CuCo4Y5 (No. 123) | GGA-PBEsol | shear sound speed (polycrystalline): 2.507 km/s | Debye temperature from elastic constants: 316.3 K
Sn3Ge4C (P3m1), +2% uniaxial strain along [0001] | GGA-PBEsol | ΔE vs. the undeformed cell: 4.082 meV/atom | applied uniaxial stress (σ > 0 for tension): 2.586 GPa
Ga3In3NPSb4 (No. 25) | HSE (remark: doubtful: the cell and its end members may not have kept one structure) | formation energy referenced to the Pmm2 phases of In6NPSb4 and Ga6NPSb4: 37.29 meV/atom
Zn2SeTe (P-4m2), +1% uniaxial strain along [001] | DFT-LDA | average volume per atom: 24.1 Å³/atom
Li2KSbS4 (No. 121), [110], [001] shear strain component = +3% | SCAN | calculated minimum vertical band gap: 2.460 eV
AuFe2C (No. 12) | GGA-PBEsol | average volume per atom: 11.2 Å³/atom
SnZnScMg (No. 216) | AM05 | calculated E_gap: 0.00 eV
TlAgGeCl6 (No. 149) | TASK | electron effective mass: 1.48 m0
TiZrGe2O8 (No. 21) | r2SCANh | calculated minimum vertical band gap: 4.124 eV
TlCaSeCl (No. 160) | DFT-LDA (remark: without LO-TO splitting) | ω_max(Γ): 230 1/cm
CaPtTe (I41md) | GGA-PBEsol | E_form: -0.95 eV per atom
CuIrHf (No. 63), +0.8% (010) biaxial strain | r²SCAN (remark: without LO-TO splitting) | ω_max(Γ): 223 1/cm
VNi2PO7 (No. 8) | r²SCAN (remark: doubtful) | directionally averaged hole effective mass (harmonic mean): 5.241 m0
Ga5P4Sb (R3m) | MS0 | E_form: -0.32 eV per atom
Ga (No. 63), 12 GPa | GGA-PBEsol | N(E) within ~0.2 eV of EF: 0.315 states/eV per atom
RhIrHfSc (No. 216) | GGA-PBEsol | N(E) within ~0.2 eV of EF: 0.635 states/eV per atom | average Fermi velocity: 5.051 10⁵ m/s | unscreened plasma energy averaged over polarisation directions: 5.508 eV | directionally averaged resistivity–mean free path product: 9.768 10⁻¹⁶ Ω m²
In2Ag3Au (No. 38) | DFT-LDA (remark: doubtful: it includes the strain energy of another functional's geometry) | E_form: -0.07 eV per atom
Pb3SiGe4 (No. 38), at the lattice parameters of Sn3SiGe4 | HSE | N(E) within ~0.2 eV of EF: 0.079 states/eV per atom
Al6PAs5 (No. 21), +0.75% (001) biaxial strain | PET-MAD-S 1.6 (machine-learned potential) | average lattice thermal conductivity at 300 K: 50.87 W m-1 K-1 | isotopically pure lattice thermal conductivity κ_pure at 300 K, averaged over x, y and z: 50.87 W m-1 K-1
GaIn6P4As3 (No. 160) | r²SCAN | directionally averaged hole effective mass (harmonic mean): 0.111 m0
TiZr2S3H3Cl3 (No. 8) | rVV10 | lowest zone-center optical phonon frequency (negative if imaginary): 130.1 1/cm
NbZrCGe (No. 164) | SG4 | N(E) within ~0.2 eV of EF: 0.365 states/eV per atom
Mg8SeSTe6 (Pm) | r²SCAN | average electronic part of the relative permittivity: 4.793 | orientationally averaged refractive index in the long-wavelength limit: 2.189
RuLaBa2O6 (No. 148), +0.75% (0001) biaxial strain | SevenNet-0 (machine-learned potential) (remark: not the ground state) | average volume per atom: 16.2 Å³/atom [expt.: unstrained RuLaBa2O6 (P-1): volume = 15.59 Å³/atom (diffraction)]